Simulation summary

1. tetragonal TlInSe2 [I4/mcm]: r2SCAN meta-GGA (remark: without LO-TO splitting) highest phonon wavenumber at q = 0 (without LO–TO splitting) 232 1/cm
2. monoclinic thallium tetrachloroaurate (TlAuCl4) [C2/c, No. 15]: r2SCAN+rVV10 (remark: without LO-TO splitting) highest phonon wavenumber at q = 0 (without LO–TO splitting) 354 1/cm
3. monoclinic lithium aluminum tetrafluoride (LiAlF4) [C2/m, No. 12]: r2SCAN meta-GGA (remark: without LO-TO splitting) highest phonon wavenumber at q = 0 (without LO–TO splitting) 784 1/cm
4. orthorhombic LaLuSe3 [Cmcm, No. 63]: r2SCAN meta-GGA (remark: without LO-TO splitting) highest phonon wavenumber at q = 0 (without LO–TO splitting) 213 1/cm
5. cubic SrF2 [Fm-3m]: HSE06 hybrid DFT (remark: without LO-TO splitting) highest phonon wavenumber at q = 0 (without LO–TO splitting) 280 1/cm [lab value: highest zone-centre phonon 383 cm⁻¹ (fluorite, 300 K)]
6. LuTiNbO6 [R3]: r2SCAN meta-GGA (remark: without LO-TO splitting) highest phonon wavenumber at q = 0 (without LO–TO splitting) 826 1/cm
7. hexagonal TlPt2S3 [P6_3mc, No. 186]: r2SCAN+rVV10 (remark: without LO-TO splitting) highest phonon wavenumber at q = 0 (without LO–TO splitting) 357 1/cm
8. cinnabar HgTe [P3121]: r2SCAN meta-GGA (remark: without LO-TO splitting) highest phonon wavenumber at q = 0 (without LO–TO splitting) 177 1/cm [lab value: HgTe (zinc blende, F-43m): highest zone-centre phonon 116 cm⁻¹ (film, 1.5 K, resonant Raman scattering)]
9. KBeAs [C2/m]: r2SCAN meta-GGA (remark: without LO-TO splitting) highest phonon wavenumber at q = 0 (without LO–TO splitting) 649 1/cm
10. cubic RbSbTe2 [Fd-3m, No. 227]: r2SCAN+rVV10 (remark: without LO-TO splitting) highest phonon wavenumber at q = 0 (without LO–TO splitting) 135 1/cm
11. orthorhombic Bi2TeO6 [Cmce, No. 64]: r2SCAN+D4 (remark: without LO-TO splitting) highest phonon wavenumber at q = 0 (without LO–TO splitting) 823 1/cm
12. P2Se2S [P1]: r2SCAN+D4 (remark: without LO-TO splitting) highest phonon wavenumber at q = 0 (without LO–TO splitting) 466 1/cm
13. tetragonal barium calcium tungsten oxide (Ba2CaWO6) [I4/m, No. 87]: r2SCAN meta-GGA (remark: without LO-TO splitting) highest phonon wavenumber at q = 0 (without LO–TO splitting) 829 1/cm [lab value: highest zone-centre phonon 834 cm⁻¹ (powder, Raman)]
14. zinc-blende magnesium selenide [F-43m, No. 216]: r2SCAN+rVV10 (remark: without LO-TO splitting) highest phonon wavenumber at q = 0 (without LO–TO splitting) 277 1/cm
15. orthorhombic SiSeS [I2_12_12_1, No. 24]: r2SCAN meta-GGA (remark: without LO-TO splitting) highest phonon wavenumber at q = 0 (without LO–TO splitting) 531 1/cm
16. tetragonal YAgS2 [I4_1md, No. 109]: r2SCAN meta-GGA (remark: without LO-TO splitting) highest phonon wavenumber at q = 0 (without LO–TO splitting) 297 1/cm
17. monoclinic tritin tetraoxide (Sn3O4) [C2/m, No. 12]: r2SCAN+rVV10 (remark: without LO-TO splitting) highest phonon wavenumber at q = 0 (without LO–TO splitting) 711 1/cm [lab value: Sn3O4 (monoclinic, P21/c): highest zone-centre phonon 700 cm⁻¹ (film, 295 K, Raman)]
18. monoclinic In(TeO3)F [P2_1/c, No. 14]: r2SCAN+rVV10 (remark: without LO-TO splitting) highest phonon wavenumber at q = 0 (without LO–TO splitting) 719 1/cm
19. monoclinic zirconium(IV) fluoride: r2SCAN meta-GGA (remark: without LO-TO splitting) highest phonon wavenumber at q = 0 (without LO–TO splitting) 663 1/cm
20. stibioclaudetite (SbAsO3): HSE06+D3 (remark: without LO-TO splitting) highest phonon wavenumber at q = 0 (without LO–TO splitting) 841 1/cm
21. monoclinic Rb2Th2O5 [C2/m, No. 12]: DFT (PBE) (remark: without LO-TO splitting) highest phonon wavenumber at q = 0 (without LO–TO splitting) 591 1/cm
22. vacancy-ordered double perovskite rubidium hexachlorotellurate(IV) [Fm-3m, No. 225]: r2SCAN+rVV10 (remark: without LO-TO splitting) highest phonon wavenumber at q = 0 (without LO–TO splitting) 297 1/cm [lab value: highest zone-centre phonon 300 cm⁻¹ (powder, Raman)]
23. K2PdBr6 [I4/m]: r2SCAN+rVV10 (remark: without LO-TO splitting) highest phonon wavenumber at q = 0 (without LO–TO splitting) 257 1/cm
24. AlSbTe [Pnma]: r2SCAN meta-GGA (remark: without LO-TO splitting) highest phonon wavenumber at q = 0 (without LO–TO splitting) 344 1/cm
25. orthorhombic anhydrous magnesium sulfate (MgSO4) [Cmcm, No. 63]: r2SCAN+rVV10 (remark: without LO-TO splitting) highest phonon wavenumber at q = 0 (without LO–TO splitting) 1278 1/cm [lab value: MgSO4 (Pnma): highest zone-centre phonon 1256 cm⁻¹ (powder, Raman spectroscopy)]
26. tetragonal NaTlBr4 [I-42m, No. 121]: r2SCAN+rVV10 (remark: without LO-TO splitting) highest phonon wavenumber at q = 0 (without LO–TO splitting) 202 1/cm
27. tetragonal KLiBe2F6 [P4_2/nnm, No. 134]: r2SCAN+rVV10 (remark: without LO-TO splitting) highest phonon wavenumber at q = 0 (without LO–TO splitting) 988 1/cm
28. NaAg2Cl3 [I4/mmm]: r2SCAN meta-GGA (remark: without LO-TO splitting) highest phonon wavenumber at q = 0 (without LO–TO splitting) 189 1/cm
29. Tl3HgBr5 [P4/mmm]: r2SCAN+rVV10 (remark: without LO-TO splitting) highest phonon wavenumber at q = 0 (without LO–TO splitting) 197 1/cm
30. RbInAl2Te4 [I422]: r2SCAN+rVV10 (remark: without LO-TO splitting) highest phonon wavenumber at q = 0 (without LO–TO splitting) 340 1/cm
31. orthorhombic Na2MgF4 [Pbam, No. 55]: r2SCAN+rVV10 (remark: without LO-TO splitting) highest phonon wavenumber at q = 0 (without LO–TO splitting) 562 1/cm
32. orthorhombic Pb5Bi2O4F8 [Imm2, No. 44]: r2SCAN+rVV10 (remark: without LO-TO splitting) highest phonon wavenumber at q = 0 (without LO–TO splitting) 491 1/cm